DFT results

At the HSE06 level, I substituting for Te (next to 2 Sb and 1 Y) in K2YSbTe4 (P2/m) (1 in 16) shows a theoretical maximum gap around the Fermi energy of 1.466 eV and a theoretical energy gap between occupied and unoccupied states of 0.000 eV.
Measurements on undoped SrO (Fm-3m) find a band gap of 5.8 eV. According to LDA, a Se(O) center in rocksalt SrO (1 out of 16) has a theoretical maximum gap around the Fermi energy of 2.932 eV and a theoretical energy gap between occupied and unoccupied states of 2.932 eV.
According to HSE06, a neutral V(O) center (site 1 of 3) in Li2MnSiO4 (Pmn21) (32-atom supercell) has a theoretical maximum gap around the Fermi energy of 3.811 eV, a theoretical energy gap between occupied and unoccupied states of 3.811 eV, a total spin magnetic moment of the cell of 20 Bohr magnetons and a highest spin magnetic moment among all atomic sites of 4.282 Bohr magnetons.
Experiment gives MgTe (F-43m) a band gap of 3.6 eV. According to HSE06, MgTe (F-43m) has a theoretical maximum gap around the Fermi energy of 3.272 eV and a theoretical energy gap between occupied and unoccupied states of 3.272 eV.
According to TASK, a neutral K(i) center in RbKAuP (Amm2) (32-atom supercell) has a theoretical maximum gap around the Fermi energy of 1.725 eV and a theoretical energy gap between occupied and unoccupied states of 0.000 eV.
At the DD-r2SCANH level, HgGa2Se2Te2 (C2) shows a theoretical maximum gap around the Fermi energy of 1.605 eV and a theoretical energy gap between occupied and unoccupied states of 1.605 eV.
According to PBEsol0, Ge4SeTe3 (Cm) has a theoretical maximum gap around the Fermi energy of 1.289 eV and a theoretical energy gap between occupied and unoccupied states of 1.289 eV.
According to HSE06, a neutral O vacancy in RbMnO6I (P312) (27-atom cell) has a theoretical maximum gap around the Fermi energy of 1.973 eV, a theoretical energy gap between occupied and unoccupied states of 1.973 eV, a total spin magnetic moment of the cell of 9 Bohr magnetons and a highest spin magnetic moment among all atomic sites of 2.957 Bohr magnetons.
At the HSE06 level, a Se(I) center (site 1 of 2) in CuFeBr2I2 (P1) (1 out of 8) shows a theoretical maximum gap around the Fermi energy of 1.392 eV, a theoretical energy gap between occupied and unoccupied states of 1.392 eV, a total spin magnetic moment of the cell of 1 Bohr magnetons and a highest spin magnetic moment among all atomic sites of 3.930 Bohr magnetons.
At the HSE06 level, Ti3SiO8 (Pm) shows a theoretical maximum gap around the Fermi energy of 4.297 eV and a theoretical energy gap between occupied and unoccupied states of 4.297 eV.
According to LC-ωPBE, Sc4N2Te3 (Pnma) has a theoretical maximum gap around the Fermi energy of 6.573 eV and a theoretical energy gap between occupied and unoccupied states of 6.573 eV.
According to RS-DDH, an O(F) center in AuAgF6 (P312) (1 out of 18) has a theoretical maximum gap around the Fermi energy of 2.604 eV, a theoretical energy gap between occupied and unoccupied states of 2.604 eV, a total spin magnetic moment of the cell of 1 Bohr magnetons and a highest spin magnetic moment among all atomic sites of 0.620 Bohr magnetons.
According to r2SCAN, a 2D form of Sb2AsS2 has a theoretical maximum gap around the Fermi energy of 1.278 eV and a theoretical energy gap between occupied and unoccupied states of 1.278 eV.
According to HSE06, Al8P7As (Pm) has a theoretical maximum gap around the Fermi energy of 2.136 eV and a theoretical energy gap between occupied and unoccupied states of 2.136 eV.
At the rVV10 level, a Sb(Se) center in Mo2SSeTe2 (P1) (1 out of 6) shows a theoretical maximum gap around the Fermi energy of 0.491 eV and a theoretical energy gap between occupied and unoccupied states of 0.000 eV.
According to HSE06, a sheet of Ge2O3 has a theoretical maximum gap around the Fermi energy of 4.961 eV and a theoretical energy gap between occupied and unoccupied states of 4.961 eV.
At the HSE06 level, β-UCdO4 shows a theoretical maximum gap around the Fermi energy of 3.888 eV and a theoretical energy gap between occupied and unoccupied states of 3.888 eV.
In the lab, undoped AgInO2 (α, delafossite, R-3m) shows a band gap of 1.92 eV. According to PBEsol, a Re(In) center in delafossite AgInO2 (1 out of 7) (remark: doubtful: the moment doesn't fit the electron count, so bands are partly filled on this k-mesh) has a theoretical maximum gap around the Fermi energy of 0.385 eV and a theoretical energy gap between occupied and unoccupied states of 0.000 eV.
At the GW (G₀W₀@r2SCAN) level, an As(S) center (site 2 of 2) in a sheet of Mo2S2SeTe (12.5% As doping) shows a theoretical maximum gap around the Fermi energy of 1.264 eV.
In experiments on BaSnO3 (cubic perovskite, Pm-3m), the band gap is 2.99 eV (single crystal, 298 K, indirect, melt-grown, undoped, optical absorption). At the r2SCAN level, a Ge(Sn) center in cubic BaSnO3 (Pm-3m) (1 out of 8) shows a theoretical maximum gap around the Fermi energy of 1.315 eV and a theoretical energy gap between occupied and unoccupied states of 1.315 eV.
At the LDA level, a Pb(Ga) center in GaAl4N5 (I4/m) (1 out of 4) shows a theoretical maximum gap around the Fermi energy of 1.581 eV and a theoretical energy gap between occupied and unoccupied states of 0.000 eV.
At the vdW-DF-cx level, Hf3GeO8 (P2/m) shows a theoretical maximum gap around the Fermi energy of 2.604 eV and a theoretical energy gap between occupied and unoccupied states of 2.604 eV.
At the PBEsol+D3 level, Zn substituting for B in LiBH4 phase III (1 in 8) shows a theoretical maximum gap around the Fermi energy of 2.545 eV and a theoretical energy gap between occupied and unoccupied states of 0.405 eV.
According to HSE06, a Pb(Sr) center in SrGd2O4 (Fd-3m) (1 out of 4) has a theoretical maximum gap around the Fermi energy of 4.026 eV, a theoretical energy gap between occupied and unoccupied states of 4.026 eV, a total spin magnetic moment of the cell of 56 Bohr magnetons and a highest spin magnetic moment among all atomic sites of 6.841 Bohr magnetons.